Simulation summary

Ga₂Au₂Y (P4/nmm)
functional: r2SCAN
Y 4d PDOS at EF (states/eV/Y atom): 0.79
Au 5d PDOS at EF (states/eV/Au atom): 0.11
Ga 4s PDOS at EF (states/eV/Ga atom): 0.046
Ga 4p PDOS at EF (states/eV/Ga atom): 0.38

AgZr₄C₃ (P6₃/mmc)
functional: r2SCAN
mean Bader charge on zirconium atoms: 1.82 e
mean Bader charge on silver atoms: -1.03 e
mean Bader charge on carbon atoms: -2.08 e

Ga₂AgNaCl₈ (P3̄)
functional: r2SCAN + SOC
r²SCAN energy gap with spin-orbit interaction: 3.48 eV

KNaCuSi4O10 (P-1)
functional: r2SCAN
average volume per atom: 13.4 Å³/atom
measured: volume 13.42 Å³/atom (diffraction)

Cr₅NaSe₈ (C2/m)
functional: r2SCAN
elastic stiffness constant C44: 25.5 GPa
elastic stiffness constant C55: 26.9 GPa
elastic stiffness constant C66: 30.9 GPa
elastic stiffness constant C15: 7.0 GPa
elastic stiffness constant C25: 3.0 GPa
elastic stiffness constant C35: 9.2 GPa

Ga₂FeS₄ (I4̄)
functional: r2SCAN
net spin moment: 0.00 Bohr magnetons per atom

CuLaAs₂ (Fmm2)
functional: r2SCAN
mass density: 6.98 g cm⁻³

Tl₃Y₅ (P6₃/mcm)
functional: r2SCAN
bare Drude plasma energy: 1.66 eV
minimum principal-axis bare plasma energy ħω_p,min: 1.58 eV
LSPR quality factor −ε′/ε″ (λ = 633 nm): 0.01
solar absorptance αs (opaque): 49 %
luminous transmittance of a 10 nm thick film: 33 %
average interband contribution to Im(ε) in the 800–2500 nm range: 26